Simulation summary

Compound  Symmetry  System  Functional  Remark  Result  measured
MoSSe  -  sheet, -1% biaxial strain in its plane  GFN1-xTB (tight binding)  -  E(ε) − E(0) 2.008 meV atom⁻¹; mean normal membrane stress (tension positive) -1.034 N/m  -
Al<sub>2</sub>PAs  No. 156  -  r2SCAN  without LO-TO splitting  ω<sub>max</sub>(Γ) 469 1/cm  -
In<sub>4</sub>Al<sub>2</sub>P<sub>3</sub>Sb<sub>3</sub>  No. 8  -  PBEsol  -  atomic volume 28 Å3/atom  -
pyrite-type CdSe2  Pa-3  -  PBEsol  -  cell parameter a 6.612 angstrom; ρ 6.211 g/cm^3; nearest-neighbor distance averaged over all atoms 2.517 angstrom  a = 6.615 Å (pyrite type, high-pressure phase)
SmS  Fm-3m  -  PBEsol  -  cell parameter a 5.688 angstrom; ρ 6.584 g/cm^3; nearest-neighbor distance averaged over all atoms 2.844 angstrom  a = 5.97 Å (rocksalt, semiconducting phase), density = 5.69 g/cm³
AgIn  P4/mmm  +2% biaxial strain in the (110) plane  PBEsol+D3(BJ)  -  DOS within ~0.2 eV of E<sub>F</sub> 0.341 states/eV per atom; mean magnitude of the group velocity on the Fermi surface 12.16 10⁵ m/s  -
BaPbTi2O6  Amm2  -0.8% uniaxial strain along [001]  PBEsol  doubtful  directional harmonic mean hole mass ⟨1/m<sub>h</sub>*⟩⁻¹ 0.919 m0  -
LaAlO3  I4/mcm  +1% uniaxial strain along [001]  PBEsol  -  computed band gap E<sub>g</sub> 3.3 eV  unstrained LaAlO3 (R-3c): band gap = 5.6 eV (single crystal, optical measurement)